## Ti2Pt2GeSi (R3m), -2.25% uniaxial strain along [0001]
GGA-PBEsol results
calculated band gap: 0.8 eV

## CuRh2Ir2 (Cm), at 5 GPa
r²SCAN results
lowest zone-centre optic mode frequency (negative when imaginary): 147.6 cm-1

## Zn4Ag2Rh (I4/mmm)
PET-OMat-S (machine-learned potential) results
lowest zone-centre optic mode frequency (negative when imaginary): 35.91 cm-1

## Rb6Te2SeS (P3)
TM results
formation energy: -1.0 eV per atom

## AgAlTe2 (silver aluminum telluride) (P-4m2)
r²SCAN results
average electron effective mass: 0.14 m₀

## MgScNi (I4mm)
r²SCAN+rVV10 results
product of resistivity and electron mean free path in the ab plane: 14.40 10⁻¹⁶ Ω m²
ρλ along the c-axis: 9.940 10⁻¹⁶ Ω m²

## TiSi2C3 (P3m1), +1% biaxial strain in the (10-10) plane
r²SCAN results
remark: without LO-TO splitting
maximum zone-center phonon frequency (no LO-TO splitting): 814 cm-1

## NaAgTe (Cmme)
MACE-MPA-0 (machine-learned potential) results
remark: doubtful: it relaxed to a cell whose proportions differ from the given one's by over 8%
shear modulus (VRH average): 5.11 GPa
Young's modulus E in the Hill approximation: 13.78 GPa
VRH Poisson's ratio: 0.348
longitudinal wave velocity of the polycrystalline aggregate: 2.283 km s⁻¹
polycrystalline shear wave velocity: 1.101 km s⁻¹
elastic-constant Debye temperature T_D: 113.8 K

## Mo2TeSe3 (C2/m)
MACE-MPA-0+D3(BJ) (machine-learned potential) results
formation energy: -0.6 eV per atom

## Zn3MgCa2 (R-3m)
HSE results
calculated band gap: 0.0 eV

## AlZn3 (I4/mmm)
DFT-LDA results
lowest zone-centre optic mode frequency (negative when imaginary): 138.2 cm-1

## Pb2GaAlZn4Ba2 (Amm2)
r²SCAN+rVV10 results
atomic volume: 24 A^3/atom

## FeLaF6 (Fm-3m), -0.8% biaxial strain in the (110) plane
CAM-B3LYP results
magnetic moment: 0.6 μ_B/atom

## C (carbon) (R-3m), +3.6% uniaxial strain along [0001], other dimensions held
vdW-DF-C09 results
remark: doubtful: the k-mesh, or the interpolation on it, may be too coarse; without LO-TO splitting
maximum zone-center phonon frequency (no LO-TO splitting): 1610 cm-1
experimental value: unstrained C (diamond, Fd-3m): highest zone-centre phonon = 1332 cm⁻¹ (single crystal, T2g, Raman)

## In2NiAgAu2 (C2)
DFT-LDA results
D(E) averaged from about 0.2 eV below to about 0.2 eV above E_F: 0.448 states/eV per atom

## Sn3Si2Ge2C3 (Cm)
MACE-MPA-0 (machine-learned potential) results
atomic volume: 17 A^3/atom

## AlSc2Y2N5 (R-3m)
PET-OMat-S (machine-learned potential) results
elastic constant C44: 112.1 GPa
VRH Poisson's ratio: 0.243
longitudinal wave velocity of the polycrystalline aggregate: 8.050 km s⁻¹
polycrystalline shear wave velocity: 4.689 km s⁻¹
elastic-constant Debye temperature T_D: 673.4 K

## Ta2WGeSi5 (C2)
r²SCAN results
atomic volume: 14 A^3/atom

## YSbO4 (I41/a)
GGA-PBEsol results
static dielectric constant κ: 35

## PdNiCo4Y6 (I4/mmm), -2.4% uniaxial strain along [100]
r²SCAN results
remark: without LO-TO splitting
maximum zone-center phonon frequency (no LO-TO splitting): 200 cm-1

## InGeSb (Cm), on the lattice of InGeBi
GGA-PBEsol results
mean nearest-neighbour (NN) spacing: 2.992 angstrom
mean bond length between the Sb site and its 13 nearest neighbours: 3.341 angstrom

## Zn2Hg3S5 (R3m)
Stillinger-Weber (force field) results
B_0: 83 GPa

## ZnBeTe2 (P-4m2)
GGA-PBEsol results
lowest zone-centre optic mode frequency (negative when imaginary): 71.64 cm-1
ε_∞ (isotropic average): 8.315
long-wavelength refractive index n_∞ averaged over polarisation directions: 2.884

## CSi2 (C2/m)
GGA-PBEsol results
B_0: 134 GPa

## GeTiO4 (Cc), +2% biaxial strain in the (100) plane, other dimensions held
r²SCAN results
calculated direct gap E_g,dir: 4.828 eV

## AlYCO (R-3m)
DFT-LDA results
atomic volume: 13 A^3/atom

## ZnP2 (zinc diphosphide) (I4122)
optB88-vdW results
harmonic mean of the directional hole effective masses: 0.255 m₀
experimental value: ZnP2 (P21/c): hole mass = 4.27 m_e (along a, exciton reflectivity and transmission spectra)

## Ca4Sr2GeO8 (I4/mmm)
GGA-PBEsol results
calculated band gap: 2.1 eV

## BeS (beryllium sulfide) (P-3m1)
rev-vdW-DF2 results
remark: doubtful: two programs disagree under rev-vdW-DF2
c-axis component of the lattice thermal conductivity tensor at room temperature: 3.392 W/m·K

## W3Te2S4 (P1)
HSE results
remark: doubtful: it includes the strain energy of another functional's geometry
formation energy: -0.6 eV per atom

## ZnBaGe3 (I4mm)
HSE results
lowest zone-centre optic mode frequency (negative when imaginary): 85.84 cm-1

## ε-indium monoselenide, +1% uniaxial strain along [11-20]
HSE06+D3 results
remark: without LO-TO splitting
maximum zone-center phonon frequency (no LO-TO splitting): 228 cm-1
experimental value: unstrained InSe (P-6m2): highest zone-centre phonon = 226 cm⁻¹ (Raman scattering)